According to r²SCAN+rVV10 with independent particles and G0W0's gap, monoclinic zirconium triselenide (ZrSe3) [#11] (on the r2SCAN+rVV10 structure) has an electronic permittivity of 9.23. According to hybrid DFT (HSE06), orthorhombic thulium orthoferrite (TmFeO3) [#62] (on the r2SCAN+D3 structure) (remark: on the structure from r²SCAN+D3) has an electronic permittivity of 4.94. According to DFT (LDA), spinel cadmium chromite [#227] has an electronic permittivity of 7.02. In experiments on CdCr2O4 (Fd-3m), the electronic permittivity is 4.6 (cubic spinel, single crystal, infrared reflectivity fit). According to hybrid DFT (HSE06), CuSO4 [Pnma] (on the r2SCAN+D3 structure) (remark: on the structure from r²SCAN+D3) has an electronic permittivity of 3.02. At the BLYP level, cubic potassium tantalate (KTaO3) [#221] shows an electronic permittivity of 5.38. When it is measured, the electronic permittivity is 4.3 (single crystal, infrared reflectivity). At the r²SCAN+D3 level, BaY2ZnO5 [Pnma] shows an electronic permittivity of 4.20. According to DFT (r2SCAN), orthorhombic CaSi2B2O8 [#62] (on the r2SCAN+D4 structure) has an electronic permittivity of 2.71. At the DFT-PBE level, gadolinium aluminate perovskite shows an electronic permittivity of 4.51.